Calculated properties

Within PET-MAD-S 1.6 (machine-learned potential), the magnesium silver tin selenide MgAg2SnSe4 (No. 111) (+1.5% axial strain in the [001] direction) (remark: without LO-TO splitting) is found to have a top optical phonon of 296 cm-1.
Within PET-MAD-S 1.6 (machine-learned potential), Na3Bi2SbTe6 (No. 12) is found to have a shear modulus (Hill average) of 17.34 GPa, a Young's modulus (Hill average) of 43.35 GPa, a highest zone-centre vibration of the computed cell of 144.3 cm⁻¹, an energy of mixing from NaBiTe2 and NaSbTe2 in the R-3m structure of 0.161 meV/atom, a Poisson's ratio (Hill average) of 0.250 and a longitudinal speed of sound in a polycrystal of 2.989 km/s.
WO3 (Pm-3m) (+2.4% biaxial strain in the (111) plane) was studied in SevenNet-l3i5 (machine-learned potential), where its lowest optical phonon at the zone centre (negative if imaginary) equals -154.9 cm⁻¹.
GeS (Cmc21) (on the lattice of SnS) was studied in LDA, where its theoretical band gap equals 1.42 eV. As measured, unstrained GeS (Pnma) has a band gap of 1.7 eV (approximate value).
In2NP (P3m1) was studied in r2SCAN (remark: without LO-TO splitting), where its top optical phonon equals 540 cm-1.
TaAl2 intermetallic (No. 63) was studied in PBEsol, where its phonon-limited resistivity at 300 K equals 15.2 μΩ cm.
the cesium actinium lanthanum selenide Cs2AcLaSe4 (No. 10) was studied in r2SCAN, where its theoretical band gap equals 2.65 eV.
Within PET-OMat-S (machine-learned potential), In7NAs6 (No. 146) is found to have a shear modulus (Hill average) of 26.07 GPa, a Young's modulus (Hill average) of 67.22 GPa, an elastic constant C11 of 93.47 GPa, an elastic constant C12 of 34.81 GPa, an elastic constant C13 of 30.22 GPa and an elastic constant C33 of 100.5 GPa.
Within r2SCAN+rVV10, ZrS2 (P63mc) (remark: without LO-TO splitting) is found to have a top optical phonon of 352 cm-1. Measurements on ZrS2 (P-3m1) find a highest zone-centre phonon of 335 cm⁻¹ (Raman at room temperature).
Within PET-OMat-S (machine-learned potential), MnFe5Al3 intermetallic (No. 42) is found to have an energy of formation of -0.20 eV/atom.
Within r2SCAN, the platinum silicide PtSi2 (No. 225) is found to have a density of 8.701 g/cm³, a mean distance to the nearest neighbour of 2.497 Å, a lattice constant a of 5.767 Å and a mean distance from the Si site to its 4 nearest neighbours of 2.497 Å.
BaSO3 (P21/m) was studied in DD-r2SCANH, where its theoretical smallest direct gap equals 7.509 eV.
Ta2FeCoPt4 intermetallic (No. 65) (keeping the Ta2FeCoNi4 lattice) was studied in r2SCAN, where its mean distance to the nearest neighbour equals 2.539 Å and its mean distance from the Pt site to its 12 nearest neighbours equals 2.584 Å.
Within PBEsol, Ga3NAs2 (P3m1) (+2.4% biaxial strain in the (10-10) plane) is found to have a lowest optical phonon at the zone centre (negative if imaginary) of 55.78 cm⁻¹.
ordered Al0.75In0.25Se (No. 221) was studied in RPA@r2SCAN, where its energy of mixing from InSe and AlSe in the Fm-3m structure equals 43.36 meV/atom.
β1-Cu3Al (Fm-3m) was studied in AM05, where its density of states within about 0.2 eV of the Fermi level equals 0.267 states/eV per atom and its mean Fermi velocity equals 11.72 10⁵ m/s.
CsGeSb (P3m1) was studied in PBEsol, where its elastic constant C44 equals 19.69 GPa, its Poisson's ratio (Hill average) equals 0.266, its longitudinal speed of sound in a polycrystal equals 3.057 km/s, its transverse speed of sound in a polycrystal equals 1.727 km/s and its elastic Debye temperature equals 175.6 K.
Within HSE06, Pt3Zn (I4/mmm) is found to have a density of states within about 0.2 eV of the Fermi level of 0.811 states/eV per atom and a mean Fermi velocity of 3.509 10⁵ m/s.
Within HSE06, AgAcPH (P4/nmm) (+1.2% shear strain between [100] and [001]) is found to have a theoretical band gap of 0.51 eV.
Within PBEsol+DMFT, TiTeSe2S2 (P-1) (on the lattice of HfTeSe2S2) is found to have a theoretical band gap of 0.00 eV.
PtPdCoNi intermetallic (No. 74) was studied in EAM (force field), where its volume equals 12.9 Å³/atom.
LiLuTe2 (R-3m) was studied in PET-MAD-S 1.6 (machine-learned potential) (remark: without LO-TO splitting), where its top optical phonon equals 196 cm-1.
Within PBEsol, ordered Cd0.8Zn0.2Te (No. 160) is found to have an elastic constant C13 of 28.78 GPa, an elastic constant C33 of 73.17 GPa, an elastic constant C44 of 13.35 GPa, a Poisson's ratio (Hill average) of 0.339, a longitudinal speed of sound in a polycrystal of 3.287 km/s and a transverse speed of sound in a polycrystal of 1.621 km/s.
Within MACE-MPA-0 (machine-learned potential), BaSrNi2Ru2Ge4 (No. 21) is found to have a lowest optical phonon at the zone centre (negative if imaginary) of 65.11 cm⁻¹.
Within TM, C15 TiCo2 (Fd-3m) is found to have a density of states within about 0.4 eV of the Fermi level of 1.393 states/eV per atom.
Within SCAN+rVV10, the barium palladium germanide BaPdGe3 (No. 42) is found to have a density of states within about 0.4 eV of the Fermi level of 0.328 states/eV per atom.
the beryllium manganese sulfide BeMn3S4 (No. 8) was studied in PBEsol+DMFT, where its theoretical band gap equals 2.29 eV.
L12 Ni3Mn (keeping the Ni3Pd lattice) was studied in PBEsol, where its lowest optical phonon at the zone centre (negative if imaginary) equals 194.9 cm⁻¹.
Zn3HgW2O8 (P1) (-1.2% uniaxial strain along [001]) was studied in PBEsol (remark: without LO-TO splitting), where its top optical phonon equals 898 cm-1.
Within PBEsol, BaHfAs2O8 (No. 12) (remark: without LO-TO splitting) is found to have a top optical phonon of 931 cm-1.
Within r2SCAN+D3(BJ), SO3 (No. 14) (remark: doubtful) is found to have a volume of 13.0 Å³/atom. Experimentally, SO3 (P21/c) has a volume of 13.78 Å³/atom (diffraction).
RbLi2Bi intermetallic (No. 59) was studied in r2SCAN, where its energy of formation equals -0.61 eV/atom.